beta-ZnC2O4: calculated and measured properties

Formation energy: calculated: r²SCAN+rVV10 -1.371 eV/atom; HSE06 -1.291 eV/atom; r²SCAN+D4 -1.359 eV/atom; r²SCAN -1.336 eV/atom | experiment: -984.7 kJ/mol, or -1.458 eV/atom (formation enthalpy, powder)